Computed values

DFT-PBE gives YTlOSe (Pmm2) (-0.8% biaxial strain in the (010) plane) a volume per atom of 29.3 Å^3/atom. MACE-MPA-0 (machine-learned potential) gives Ba2LaAg3O6 (P4/mmm) a volume per atom of 18.4 Å^3/atom. AM05 predicts that Cu3In2AlO6 (C2/m) (at 6 GPa) has a volume per atom of 12.1 Å^3/atom. DFT-PBE predicts that Hf3Zr4Sn (Pmm2) has a volume per atom of 22.8 Å^3/atom. DFT (LDA) predicts that NiMoP2 (P63/mmc) has a volume per atom of 12.9 Å^3/atom. PBE+U gives CdCo2SiO5 (P4/nmm) a volume per atom of 11.7 Å^3/atom. PBE+D3(BJ) predicts that Hf2ZrS6 (R-3) has a volume per atom of 21.6 Å^3/atom. PBE+D3(BJ) gives CuP2SbSe6 (P-31c) a volume per atom of 23.3 Å^3/atom. DFT-PBEsol gives LuGaO3 (P63/mmc) (+1% biaxial strain in the (0001) plane) a volume per atom of 11.8 Å^3/atom. CHGNet 0.3.0 (machine-learned potential) gives GaP (R-3m) a volume per atom of 21.0 Å^3/atom. Experimentally, GaP (F-43m) has a volume of 20.24 Å³/atom (diffraction). DFT-PBEsol predicts that PbCdTe2 (C2/m) (-1.5% biaxial strain in the (001) plane) has a volume per atom of 29.6 Å^3/atom. DFT (LDA) gives SnGe (P63/mmc) a volume per atom of 23.0 Å^3/atom. SevenNet-0 (machine-learned potential) gives AuTaO4 (P2/c) a volume per atom of 13.7 Å^3/atom. DFT (r2SCAN) gives Sc3C2I (P-3m1) a volume per atom of 17.1 Å^3/atom. DFT (r2SCAN) gives NiSnO3 (R-3) a volume per atom of 11.1 Å^3/atom. DFT-PBE gives GeSiO4 (Cm) (Cm order with 50% unlike pairs) a volume per atom of 19.2 Å^3/atom. DFT (LDA) predicts that SnPSe3 (P21/c) has a volume per atom of 23.7 Å^3/atom. Experimentally, it has a volume of 25.25 Å³/atom (diffraction). DFT (r2SCAN) gives WCu5 (P6322) a volume per atom of 12.4 Å^3/atom. DFT-PBEsol gives Rb2CoSe2 (Ibam) (remark: not the ground state) a volume per atom of 30.0 Å^3/atom. DFT-PBE gives Ga4Al4N7As (Pm) (+0.8% uniaxial strain along [100]) a volume per atom of 12.5 Å^3/atom. PBE+D3(BJ) gives WMoSe4 (P-3m1) (-0.5% uniaxial strain along [11-20]) a volume per atom of 19.7 Å^3/atom. DFT-PBE gives BaSrScNbO6 (P4/nmm) (-3.6% uniaxial strain along [110]) a volume per atom of 13.8 Å^3/atom. DFT (r2SCAN) predicts that InAlN2 (P3m1) has a volume per atom of 12.9 Å^3/atom. DFT (r2SCAN) gives rhodochrosite (MnCO3) a volume per atom of 10.2 Å^3/atom. As measured, it has a volume of 10.32 Å³/atom (diffraction).